First-principles data

| crystal | space group | system | experiment | theory | remark | result |
|---|---|---|---|---|---|---|
| 3R-WS2 | R3m | - | electronic permittivity = 6.8 (3R, along c, from reflectance at 0.83 um, at liquid-nitrogen temperature); WS2 (layered, uniaxial, P63/mmc): refractive index = 2.44 (at 1550 nm, along c, spectroscopic ellipsometry) | r2SCAN+D3(BJ) | - | lowest zone-center optical phonon frequency (negative if imaginary) 300.1 cm-1; average electronic part of the relative permittivity 10.81; mean long-wavelength refractive index 3.288 |
| Sr2GeReO6 | P-3m1 | - | - | PBEsol | not the ground state | lowest zone-center optical phonon frequency (negative if imaginary) -83.79 cm-1 |
| ZrS2 | P4_2/nmc | - | - | MACE-MPA-0 (machine-learned potential) | - | lowest zone-center optical phonon frequency (negative if imaginary) 36.77 cm-1 |
| GaBN2 | R3m | - | - | PET-OMat-S (machine-learned potential) | - | lowest zone-center optical phonon frequency (negative if imaginary) 261.4 cm-1 |
| cubic Cs3AlF6 | Fm-3m | +1% [110] uniaxial strain, lateral dimensions fixed | - | PBEsol | - | lowest zone-center optical phonon frequency (negative if imaginary) -48.32 cm-1; average electronic part of the relative permittivity 2.321; mean long-wavelength refractive index 1.523 |
| ordered Sn0.5Ge0.5S | R-3m | - | - | MACE-MPA-0 (machine-learned potential) | - | lowest zone-center optical phonon frequency (negative if imaginary) -55.97 cm-1 |
| CdHgZnSe3 | Imm2 | - | - | MACE-MPA-0 (machine-learned potential) | - | lowest zone-center optical phonon frequency (negative if imaginary) 25.58 cm-1 |
| SrBPF10 | P-62m | - | - | PET-MAD-S 1.6 (machine-learned potential) | - | lowest zone-center optical phonon frequency (negative if imaginary) -49.23 cm-1 |
| GeSi7 | P-43m | -1% uniaxial strain along [111] | - | GFN1-xTB (tight binding) | - | lowest zone-center optical phonon frequency (negative if imaginary) 98.01 cm-1 |
| Ga2Se3 | R-3m | - | - | PBE+D3(BJ) | - | lowest zone-center optical phonon frequency (negative if imaginary) -93.51 cm-1 |
| ZrSnTe | P4/nmm | - | - | LDA | - | lowest zone-center optical phonon frequency (negative if imaginary) 82.92 cm-1 |
| linnaeite (Co3S4) | - | - | - | RPBE | - | lowest zone-center optical phonon frequency (negative if imaginary) 121.0 cm-1 |
| InGa5P5As | P3m1 | - | - | PBE | - | lowest zone-center optical phonon frequency (negative if imaginary) 42.04 cm-1 |
| Ta6GaSn | P-6m2 | - | - | PET-OMat-S (machine-learned potential) | - | lowest zone-center optical phonon frequency (negative if imaginary) -58.32 cm-1 |
| GaYN2 | P3m1 | - | - | PBEsol | - | lowest zone-center optical phonon frequency (negative if imaginary) 119.1 cm-1 |
| NbSe2 | - | freestanding sheet | - | PBEsol | - | lowest zone-center optical phonon frequency (negative if imaginary) 129.6 cm-1 |
| BiAsO4 | Cmmm | - | - | SevenNet-l3i5 (machine-learned potential) | - | lowest zone-center optical phonon frequency (negative if imaginary) 63.34 cm-1 |
| Sc2Ga2SbN5 | I-4m2 | - | - | SevenNet-l3i5 (machine-learned potential) | - | lowest zone-center optical phonon frequency (negative if imaginary) 24.00 cm-1 |
| anti-Ruddlesden–Popper Ca4As2O | - | +2% [001] uniaxial strain, lateral dimensions fixed | - | MACE-MPA-0 (machine-learned potential) | - | lowest zone-center optical phonon frequency (negative if imaginary) 43.74 cm-1 |
| AgPO2 | P4mm | pressure: 1.5 GPa | - | PET-OMAD-S (machine-learned potential) | - | lowest zone-center optical phonon frequency (negative if imaginary) -120.5 cm-1 |
| VMoN2 | P-3m1 | +3% biaxial strain parallel to (0001) | - | PBEsol | - | lowest zone-center optical phonon frequency (negative if imaginary) 219.4 cm-1 |
| Pb2NCl | P-4m2 | - | - | PET-OMat-S (machine-learned potential) | - | lowest zone-center optical phonon frequency (negative if imaginary) -52.07 cm-1 |
| CuAl3 | P4/mmm | - | - | PET-OMat-S (machine-learned potential) | - | lowest zone-center optical phonon frequency (negative if imaginary) 90.06 cm-1 |
| hexagonal GaN | - | ε_[0001] = -1.5%, uniaxial | unstrained GaN (P63mc): electronic permittivity = 5.5; unstrained GaN (wurtzite, P63mc): refractive index = 2.4 (at 555 nm, 300 K) | PBEsol | - | lowest zone-center optical phonon frequency (negative if imaginary) 136.3 cm-1; average electronic part of the relative permittivity 5.800; mean long-wavelength refractive index 2.408 |
| BeZn2S2Se | Imm2 | - | - | PBEsol | - | lowest zone-center optical phonon frequency (negative if imaginary) 83.24 cm-1; average electronic part of the relative permittivity 6.175; mean long-wavelength refractive index 2.485 |
| GaAlBN3 | P3m1 | pressure: 5 GPa | - | PET-MAD-S 1.6 (machine-learned potential) | - | lowest zone-center optical phonon frequency (negative if imaginary) 149.1 cm-1 |
| SiGe | P3m1 | - | - | GFN1-xTB (tight binding) | - | lowest zone-center optical phonon frequency (negative if imaginary) 49.63 cm-1 |
| tetragonal LaC2 | I4/mmm | - | - | PBE | - | lowest zone-center optical phonon frequency (negative if imaginary) 271.3 cm-1 |
| CsPbBr2I | P4/mmm | - | - | PET-OMat-S (machine-learned potential) | - | lowest zone-center optical phonon frequency (negative if imaginary) -26.86 cm-1 |
| In2O3 | C2/m | - | - | PBE | - | lowest zone-center optical phonon frequency (negative if imaginary) 60.80 cm-1 |
| Li4PCl | R-3m | -4.5% biaxial strain in (0001), no Poisson relaxation | - | PBEsol | - | lowest zone-center optical phonon frequency (negative if imaginary) 92.61 cm-1 |
| CuPt-ordered In0.5Ga0.5Sb | - | -1.6% biaxial strain parallel to (0001) | - | PBE+D3(BJ) | - | lowest zone-center optical phonon frequency (negative if imaginary) 57.11 cm-1 |